Calculated properties

r²SCAN+D4 gives RbNaCd2P2 in P4mm (remark: doubtful) a mean clamped-ion dielectric constant of 8.091 and an orientationally averaged refractive index in the long-wavelength limit of 2.845.

r²SCAN+D3(BJ) gives MgSnAs2 in Pna21 (remark: doubtful) a mean clamped-ion dielectric constant of 9.267 and an orientationally averaged refractive index in the long-wavelength limit of 3.044.

SG4 gives Cs2LaBiS4 in P2/m a mean clamped-ion dielectric constant of 6.043 and an orientationally averaged refractive index in the long-wavelength limit of 2.458.

DFT (PBEsol) predicts that YCuSnSe2S in Cc (+2.4% biaxial strain in the (100) plane) (remark: doubtful) has a mean clamped-ion dielectric constant of 11.12 and an orientationally averaged refractive index in the long-wavelength limit of 3.334.

r²SCAN+D3(BJ)-ATM predicts that ZnGa2SeS3 in Cm has a mean clamped-ion dielectric constant of 5.834 and an orientationally averaged refractive index in the long-wavelength limit of 2.415.

r²SCAN+D3(BJ)-ATM predicts that Na2LiAg3C6 in R32 (+2.25% uniaxial strain along [11-20], other dimensions held) has a mean clamped-ion dielectric constant of 3.512 and an orientationally averaged refractive index in the long-wavelength limit of 1.874.

r²SCAN+D3(BJ)-ATM predicts that YCO3F in P-62m has a mean clamped-ion dielectric constant of 3.074, an orientationally averaged refractive index in the long-wavelength limit of 1.753 and a birefringence n_∥ − n_⊥ relative to the optic axis of 0.110.

SG4 predicts that Na2Li2BaP2 in R-3m (remark: doubtful) has a mean clamped-ion dielectric constant of 8.358 and an orientationally averaged refractive index in the long-wavelength limit of 2.891.

r2SCAN meta-GGA predicts that ordered Si2.25Ge0.75N4 in P1 has a mean clamped-ion dielectric constant of 4.195 and an orientationally averaged refractive index in the long-wavelength limit of 2.048.

r²SCAN+D3(BJ) gives Rb2CdO2 in Ibam a mean clamped-ion dielectric constant of 3.405 and an orientationally averaged refractive index in the long-wavelength limit of 1.845.

r2SCAN meta-GGA gives CaRhO6Br in P312 (on the lattice of CaRhO6I) (remark: doubtful) a mean clamped-ion dielectric constant of 10.43 and an orientationally averaged refractive index in the long-wavelength limit of 3.230.

DFT (PBEsol) predicts that ScLaO3 in C2/c has a mean clamped-ion dielectric constant of 5.113 and an orientationally averaged refractive index in the long-wavelength limit of 2.261. In the lab, ScLaO3 (Pnma) shows a refractive index of 2.11 (film, ellipsometry at 400 nm).

r2SCAN meta-GGA predicts that SrGaAlTe2S2 in Pnc2 has a mean clamped-ion dielectric constant of 5.517 and an orientationally averaged refractive index in the long-wavelength limit of 2.349.

r2SCAN meta-GGA predicts that BaPb3S4 in Cmmm (-1.6% uniaxial strain along [010]) (remark: doubtful) has a mean clamped-ion dielectric constant of 9.970 and an orientationally averaged refractive index in the long-wavelength limit of 3.158.

r2SCAN meta-GGA gives Sr3STe2 in C2/m a mean clamped-ion dielectric constant of 5.064 and an orientationally averaged refractive index in the long-wavelength limit of 2.250.

r²SCAN+D3(BJ) predicts that ordered SrBa0.5Ca0.5MgPAs in Cm has a mean clamped-ion dielectric constant of 7.450 and an orientationally averaged refractive index in the long-wavelength limit of 2.729.